Calculated properties

* α-CdSO4: r²SCAN (remark: without LO-TO splitting) ω_max(Γ) 1140 cm-1
* Cd3ZnSeTe3 [R3m]: PBEsol (remark: without LO-TO splitting) ω_max(Γ) 191 cm-1
* Zr4Al2CN [P-3m1]: PET-MAD-S 1.6 (machine-learned potential) (remark: without LO-TO splitting) ω_max(Γ) 586 cm-1
* Zn2Sc2AlGaO8 [Pm]: MACE-MPA-0 (machine-learned potential) (remark: without LO-TO splitting) ω_max(Γ) 655 cm-1
* Cd3BeS3Se [R3m]: PBEsol (remark: without LO-TO splitting) ω_max(Γ) 477 cm-1
* LaAu [Cmcm], -0.5% isotropic strain within the (001) plane: r²SCAN (remark: without LO-TO splitting) ω_max(Γ) 123 cm-1
* TlAlZr2O6 [Amm2]: SevenNet-0 (machine-learned potential) (remark: without LO-TO splitting) ω_max(Γ) 822 cm-1
* Fe5Co2Pd2Ni [Amm2]: EAM (force field) (remark: doubtful: it relaxed to a cell whose proportions differ from the given one's by over 8%; without LO-TO splitting) ω_max(Γ) 302 cm-1
* ZnS [P63/mmc], at the lattice parameters of NiS: PBE (remark: without LO-TO splitting) ω_max(Γ) 390 cm-1 [lab value: unstrained ZnS (F-43m): highest zone-centre phonon 277 cm⁻¹ (Raman scattering at room temperature)]
* chalcopyrite AgInS2 [I-42d], -3% biaxial strain in the (110) plane, other dimensions held: PBEsol (remark: without LO-TO splitting) ω_max(Γ) 340 cm-1
* TiTa [Cmmm]: PBEsol (remark: without LO-TO splitting) ω_max(Γ) 175 cm-1
* CdZnO2 [R3m], at 6 GPa: PBEsol (remark: without LO-TO splitting) ω_max(Γ) 580 cm-1
* Nb3Ni3SnGeSi2 [Pm]: PET-OMat-S (machine-learned potential) (remark: without LO-TO splitting) ω_max(Γ) 455 cm-1
* B2CS [R3m], at 1.5 GPa: PBEsol (remark: without LO-TO splitting) ω_max(Γ) 1042 cm-1
* antiperovskite Sc3InC: PBE (remark: without LO-TO splitting) ω_max(Γ) 433 cm-1
* SnMgGe2N4 [Cm]: PET-MAD-S 1.6 (machine-learned potential) (remark: without LO-TO splitting) ω_max(Γ) 856 cm-1